Computed values

Task: estimate the rev-vdW-DF2 result for Sn2Ga2S5 in No. 164 (in the Ge2Ga2S5 lattice).
Answer: density of states within about 0.2 eV of the Fermi energy 0.173 states/eV per atom

Task: estimate the GGA-PBE result for MgCdZnO3 in No. 44 (-3% [100] uniaxial strain).
Answer: a-axis lattice constant 3.272 angstrom, lattice parameter b 3.367 angstrom, cell length c 14.79 angstrom, ρ_calc 5.098 g/cm^3, mean distance to the closest neighbouring atom 2.033 angstrom and shortest bond length from O to its first coordination sphere 1.983 angstrom

Task: estimate the GGA-PBE result for Cu3Au-type PtCu3.
Answer: atomic volume 13.0 Å³/atom

Q: What does GGA-PBE give for Fe in Im-3m (started as bcc)?
A: The density of states within about 0.2 eV of the Fermi energy is 0.915 states/eV per atom, the average band velocity magnitude at EF is 4.397 10⁵ m/s, the spin polarization P close to the Fermi level is 40.40 % and the largest local spin magnetic moment μ_spin is 2.050 Bohr magnetons.
When it is measured, the ordered moment is 2.18 μB (for Fe, net of 3d and 4s parts, neutron diffraction).

Q: What does GGA-PBEsol give for a 2D sheet of gallium telluride (+3% in-plane biaxial strain) (remark: without LO-TO splitting)?
A: The highest-frequency Γ mode without LO–TO splitting is 274 cm^-1.

Q: What does PET-OMAD-S (machine-learned potential) give for Ba3SrMo4O16 in No. 1 (+1.5% (010) biaxial strain)?
A: The atomic volume is 16.2 Å³/atom.

Task: estimate the HSE06@PBE result for CdSnGe2O7 in C2 (-0.8% biaxial strain in the (001) plane).
Answer: theoretical direct band gap 3.891 eV

Q: What does MS2 give for InSn in P63/mmc (remark: doubtful)?
A: The average band velocity magnitude at EF is 11.05 10⁵ m/s.

Q: What does r²SCAN give for TiTa in No. 65?
A: The density of states within about 0.2 eV of the Fermi energy is 1.706 states/eV per atom and the average band velocity magnitude at EF is 3.574 10⁵ m/s.

Q: What does r²SCAN give for ordered Pd2Ge0.75Si0.25 in No. 25?
A: The a-axis lattice constant is 4.372 angstrom, the lattice parameter b is 5.669 angstrom, the cell length c is 7.168 angstrom, the ρ_calc is 10.26 g/cm^3, the mean distance to the closest neighbouring atom is 2.502 angstrom and the shortest bond length from Pd to its first coordination sphere is 2.392 angstrom.

Task: estimate the GGA-PBEsol result for epsilon-TiH2 in I4/mmm (+0.5% biaxial strain in the (110) plane).
Answer: density of states within about 0.2 eV of the Fermi energy 0.399 states/eV per atom, average band velocity magnitude at EF 2.319 10⁵ m/s, strain energy per atom 0.122 meV atom⁻¹ and avg. in-plane stress (+ = tension) 0.335 GPa

Q: What does GGA-PBEsol give for alpha-quartz-type GaAsO4 in P3121 (-2.4% uniaxial strain along [11-20])?
A: The atomic volume is 13.7 Å³/atom.
Measurements on unstrained GaAsO4 (P3121) find a volume of 13.61 Å³/atom (173 K, diffraction).

Task: estimate the GGA-PBEsol result for NaCsGeCl6 in No. 216 (remark: without LO-TO splitting).
Answer: highest-frequency Γ mode without LO–TO splitting 313 cm^-1

Task: estimate the PET-OMat-S (machine-learned potential) result for IrPt2NiSi2 in No. 166.
Answer: atomic volume 15.3 Å³/atom

Q: What does SevenNet-l3i5 (machine-learned potential) give for ordered Cd0.25Hg0.75Te in No. 215?
A: The bulk modulus is 34 GPa.

Task: estimate the r²SCAN result for B2 CuPd in Pm-3m (remark: doubtful).
Answer: density of states within about 0.2 eV of the Fermi energy 0.573 states/eV per atom

Q: What does GGA-PBEsol give for NaInI2O6 in No. 7 (+1.5% (001) biaxial strain) (remark: doubtful)?
A: The average electron effective mass is 1.24 mₑ.

Task: estimate the GGA-PBEsol result for In2NP in P3m1.
Answer: ρ_calc 5.662 g/cm^3, mean distance to the closest neighbouring atom 2.266 angstrom, a-axis lattice constant 3.819 angstrom, cell length c 6.375 angstrom and d_avg (In site to first-shell neighbours) 2.251 angstrom

Q: What does r²SCAN give for CdSnO2 in P4mm?
A: The hole conductivity effective mass (directional harmonic mean) is 0.857 mₑ.

Q: What does PW91 give for MoCoSi in No. 189 (+1.5% [11-20] uniaxial strain)?
A: The density of states within about 0.2 eV of the Fermi energy is 1.095 states/eV per atom.

Q: What does GGA-PBEsol give for CoPt2Ni in No. 8?
A: The density of states within about 0.2 eV of the Fermi energy is 1.169 states/eV per atom, the average band velocity magnitude at EF is 2.852 10⁵ m/s, the spin polarization P close to the Fermi level is -55.20 % and the largest local spin magnetic moment μ_spin is 1.880 Bohr magnetons.

Task: estimate the PW91 result for Ba2LaAg3O6 in No. 123 (remark: doubtful: it includes the strain energy of another functional's geometry).
Answer: formation enthalpy -1.62 eV atom⁻¹

Q: What does GLLB-SC give for Y2CdS4 thiospinel (-3% (001) biaxial strain)?
A: The theoretical direct band gap is 2.427 eV.

Q: What does PBE+U give for RhFeO3 in Pnma?
A: The magnetic moment is 0.00 μB/atom.

Task: estimate the PET-OMAD-S (machine-learned potential) result for ordered Si0.5Ge0.5 in No. 119 (-2.4% biaxial strain in (001), no Poisson relaxation).
Answer: lowest zone-center optical phonon frequency (negative if imaginary) 73.53 cm^-1

Q: What does MS2 give for LiCo3C in No. 221 (spin-restricted)?
A: The atomic volume is 9.9 Å³/atom.

Task: estimate the GGA-PBE result for LiAg2Pb in No. 225.
Answer: atomic volume 20.3 Å³/atom

Task: estimate the PBE+U result for NiZnSiO4 in Pnma.
Answer: magnetic moment 0.00 μB/atom

Task: estimate the PET-OMat-S (machine-learned potential) result for Mn5Ga3 in No. 193.
Answer: Voigt–Reuss–Hill shear modulus 40.80 GPa, Young's modulus E in the Hill approximation 103.7 GPa, elastic constant C11 160.4 GPa, elastic constant C12 100.4 GPa, elastic constant C13 12.05 GPa and elastic constant C33 136.0 GPa

Task: estimate the GGA-PBE result for titanium monosilicide in No. 225.
Answer: density of states within about 0.2 eV of the Fermi energy 0.294 states/eV per atom and average band velocity magnitude at EF 3.487 10⁵ m/s

Task: estimate the PBE+D3(BJ) result for AlBNP in No. 187 (under 1 GPa).
Answer: relative volume change -3.736 %

Q: What does PBE+D3(BJ) give for ordered In0.5Ga0.5S in No. 160?
A: The hole conductivity effective mass (directional harmonic mean) is 0.309 mₑ, the Voigt–Reuss–Hill shear modulus is 19.78 GPa, the Young's modulus E in the Hill approximation is 49.12 GPa, the elastic constant C11 is 90.21 GPa and the elastic constant C12 is 25.97 GPa.